DFT results

CaMg2P2O8 [P-3, trigonal]
functional: PET-MAD-S 1.6 (machine-learned potential)
cell volume per atom: 13 Å3/atom

BeMg4S4Te [R3m, rhombohedral]
functional: r²SCAN
cell volume per atom: 23 Å3/atom

BN [F-43m]
functional: HSE06
cell volume per atom: 6 Å3/atom
experimental value: volume 5.91 Å³/atom (diffraction)

Br3F [Cmc21, orthorhombic], under 2 GPa pressure
functional: rVV10
cell volume per atom: 24 Å3/atom

InGaSc2N4 [R3m, rhombohedral]
functional: r²SCAN+rVV10+SOC
cell volume per atom: 14 Å3/atom

PbSnSe2 [P4/mmm, tetragonal]
functional: LDA
cell volume per atom: 27 Å3/atom

Hf2VS2Se4 [P3m1, trigonal]
functional: rVV10
cell volume per atom: 23 Å3/atom

Na3Ag2AuF6 [C2/m, monoclinic], -1.6% equibiaxial strain in (001)
functional: r²SCAN
cell volume per atom: 15 Å3/atom

NbIrAl2 [P4/mmm, tetragonal]
functional: LDA
cell volume per atom: 15 Å3/atom

Heusler VRu2Si, under 2.5 GPa pressure
functional: LDA
remark: not the ground state
cell volume per atom: 12 Å3/atom

Cs2SrSnCl6 [Fm-3m, cubic]
functional: HSE06
cell volume per atom: 36 Å3/atom

Ba2Zn2SiGa [P-6m2]
functional: r²SCAN
cell volume per atom: 28 Å3/atom

RbHgInF6 [P312, trigonal]
functional: r²SCAN+rVV10
cell volume per atom: 19 Å3/atom

YFI2 [P63/mmc, hexagonal]
functional: vdW-DF3-opt1
cell volume per atom: 27 Å3/atom

B3AlP3As [Amm2, orthorhombic]
functional: r²SCAN+SOC
cell volume per atom: 14 Å3/atom

Pb2O3 [R-3]
functional: SevenNet-0 (machine-learned potential)
cell volume per atom: 17 Å3/atom
experimental value: Pb2O3 (P21/c): volume 15.28 Å³/atom (diffraction)